- hexagonal Ti8Ga5C4 [P-6m2]: DFT-r2SCAN magnetization M 0.00 μB/atom
- monoclinic MnTi23O48 [Cm]: r²SCAN+U theoretical density 3.73 g/cc, signed distance to the hull of all other phases (positive above) 14 meV/atom
- monoclinic GaRhV2O8 [C2/m]: r²SCAN+U theoretical density 4.76 g/cc, signed distance to the hull of all other phases (positive above) -7 meV/atom
- orthorhombic ScNiB2 [Cmcm], (151) surface, NSP calculation: DFT-r2SCAN E_surf 2.41 J m-2
- cubic Cr3Se4 [Fd-3m]: DFT-r2SCAN shear elastic modulus 19 GPa, Young's modulus 52 GPa
- tetragonal Y4GaZrS4 [I4/m], (310) surface: DFT-r2SCAN (remark: on (310), N next to Y, H to Ga, Y and Zr) r2SCAN dissociative adsorption energy of NH3 (adjacent fragments) -0.67 eV
- rhombohedral K3SrY2Sc6Ni6Bi7Se3 [R3m]: DFT-r2SCAN average volume per atom 26.6 Å3/atom
- trigonal Sc3Ta2InB8Sb [P3m1]: DFT-r2SCAN theoretical density 7.44 g/cc, cohesive energy Ec 6.29 eV atom⁻¹, DOS(EF) 0.297 per eV per atom
- trigonal Ta3RhGe2C [P3m1]: DFT-r2SCAN Wulff shape elongation 1, degree of flatness of the equilibrium particle shape 1.11, proportion of the equilibrium particle surface occupied by the dominant facet type 37 %, Wulff-shape surface energy Σγ_hkl A_hkl/ΣA_hkl 1.41 J m-2, formation energy at a particle size of 5 nm -0.147 eV atom⁻¹, sphericity Ψ of the equilibrium particle shape 0.89
- trigonal Ti9SbS16 [P-3m1]: DFT-r2SCAN E_form -1.46 eV atom⁻¹
- rhombohedral W3TeS5 [R3m]: DFT-r2SCAN theoretical density 7.68 g/cc, signed distance to the hull of all other phases (positive above) 55 meV/atom, cohesive energy Ec 5.26 eV atom⁻¹
- triclinic CrV5F24 [P-1]: r²SCAN+rVV10 (remark: the magnetic order is undecided) magnetization M 0.10 μB/atom
- cubic Ti3Ni12Sb [Im-3m]: DFT-r2SCAN shear elastic modulus 96 GPa, Young's modulus 250 GPa
- tetragonal Mo5SiAs2 [I4/mcm], (321) surface: DFT-r2SCAN E_surf 1.51 J m-2
- orthorhombic Li2B4N5H [Pnma]: DFT-PBEsol theoretical density 1.98 g/cc
- B2 NiAl: DFT-r2SCAN average volume per atom 11.7 Å3/atom [experiment: volume 11.96 Å³/atom (diffraction)]